Simulation summary

## ScGeTe3 [P-31m]
r2SCAN+rVV10 results
atomic volume: 31.1 Å³ per atom

## Mg8Ag4Cd [I4/mmm]
r²SCAN results
atomic volume: 20.3 Å³ per atom

## cubic Fe$_4$Al$_3$Si (iron aluminum silicide) [Im-3m, No. 229], NSP calculation
r²SCAN results
atomic volume: 11.1 Å³ per atom

## rhombohedral Hf$_2$Nb$_2$C$_3$ (hafnium niobium carbide) [R-3m, No. 166]
r²SCAN results
atomic volume: 13.2 Å³ per atom

## triclinic Pt$_8$AuSn$_7$S$_8$ (platinum gold tin sulfide) [P1, No. 1]
r²SCAN results
atomic volume: 19.4 Å³ per atom

## monoclinic La$_6$Ir$_3$Sn intermetallic [P2$_1$/m, No. 11]
r2SCAN+rVV10 results
atomic volume: 30.0 Å³ per atom

## tetragonal Hf$_2$ZrP (hafnium zirconium phosphide) [P4$_2$/n, No. 86]
r²SCAN results
atomic volume: 19.2 Å³ per atom

## Ca7SnGe16O40 [C2]
HSE results
atomic volume: 11.5 Å³ per atom

## monoclinic CdPb$_2$TeO$_6$ [C2/c, No. 15]
HSE results
atomic volume: 14.2 Å³ per atom

## rhombohedral Fe$_2$Co$_2$Ge (iron cobalt germanide) [R-3m, No. 166]
r²SCAN results
atomic volume: 11.6 Å³ per atom

## scheelite-type ZnSrF$_4$
r²SCAN results
atomic volume: 14.4 Å³ per atom
measured: volume 14.42 Å³/atom (diffraction)

## tetragonal Rh$_2$Ir$_3$ intermetallic [I4/mmm, No. 139]
r²SCAN results
atomic volume: 14.0 Å³ per atom